{"formula": "Cs4BiO3I", "sg": "P3m1", "xc": "r2SCANh", "volume [Å³/atom]": 34.9}
{"formula": "tetragonal Ti2PbBaO6", "sg": "I4mm", "xc": "GGA-PBE", "volume [Å³/atom]": 14.2}
{"formula": "orthorhombic AlCr2B2", "sg": "Pmmn", "xc": "GGA-PBE", "volume [Å³/atom]": 9.5}
{"formula": "alpha-SnO", "experiment": "volume 17.48 Å³/atom (diffraction)", "xc": "optB86b-vdW", "volume [Å³/atom]": 17.7}
{"formula": "CmFe4P12", "sg": "Im-3", "xc": "r2SCAN meta-GGA", "volume [Å³/atom]": 13.8}
{"formula": "tetragonal AgLiCs2Cl6", "sg": "I4/mmm", "xc": "r2SCAN+rVV10", "volume [Å³/atom]": 27.1}
{"formula": "AgMnF4", "sg": "P-1", "xc": "r2SCAN+U", "volume [Å³/atom]": 14.3}
{"formula": "Mn4O3Se", "sg": "P-4m2", "xc": "r2SCAN+rVV10", "volume [Å³/atom]": 14.7}
{"formula": "MnC6I2", "sg": "P-3m1", "xc": "r2SCAN+rVV10", "volume [Å³/atom]": 18.0}
{"formula": "orthorhombic CoCs3S3", "sg": "Cmcm", "xc": "r2SCAN meta-GGA", "volume [Å³/atom]": 38.4}
{"formula": "tetragonal TaAgF6", "sg": "P4_2/mcm", "experiment": "volume 14.98 Å³/atom (diffraction)", "xc": "GGA-PBE", "volume [Å³/atom]": 16.0}
{"formula": "orthorhombic C5H3NI2", "sg": "Fmm2", "experiment": "volume 16.30 Å³/atom (148 K, diffraction)", "xc": "r2SCAN+D4", "volume [Å³/atom]": 16.3}
{"formula": "RbKNaAs", "sg": "F-43m", "xc": "r2SCAN meta-GGA", "volume [Å³/atom]": 29.9}
{"formula": "trigonal BiAgS2", "sg": "P3_121", "experiment": "BiAgS2 (P-3m1): volume 22.79 Å³/atom (diffraction)", "xc": "r2SCAN+rVV10", "volume [Å³/atom]": 22.6}
{"formula": "tetragonal GaTiIr2", "sg": "I4/mmm", "xc": "r2SCAN meta-GGA", "volume [Å³/atom]": 14.4}
{"formula": "CsI", "sg": "Cmcm", "experiment": "CsI (Pm-3m): volume 47.62 Å³/atom (diffraction)", "xc": "GGA-PBE", "volume [Å³/atom]": 55.2}
{"formula": "orthorhombic LuYbGdO4", "sg": "Cmc2_1", "xc": "r2SCAN meta-GGA", "volume [Å³/atom]": 13.8}
{"formula": "BiNbSiO6", "sg": "P312", "xc": "r2SCAN meta-GGA", "volume [Å³/atom]": 12.1}
{"formula": "hexagonal AuLi5As2", "sg": "P6_3/mmc", "xc": "r2SCAN meta-GGA", "volume [Å³/atom]": 16.9}
{"formula": "trigonal Eu2NH2", "sg": "P-3m1", "xc": "r2SCAN meta-GGA", "volume [Å³/atom]": 14.9}
{"formula": "monoclinic (C6H8N2)(I2)", "sg": "C2/m", "xc": "r2SCAN+D4", "volume [Å³/atom]": 14.0}
{"formula": "cubic B4C3", "sg": "I-43d", "xc": "r2SCAN meta-GGA", "volume [Å³/atom]": 7.4}
{"formula": "trigonal AlAuS2", "sg": "P3_221", "xc": "r2SCAN+rVV10", "volume [Å³/atom]": 20.5}
{"formula": "monoclinic GaAgSeS", "sg": "P2_1/c", "xc": "GGA-PBE", "volume [Å³/atom]": 23.4}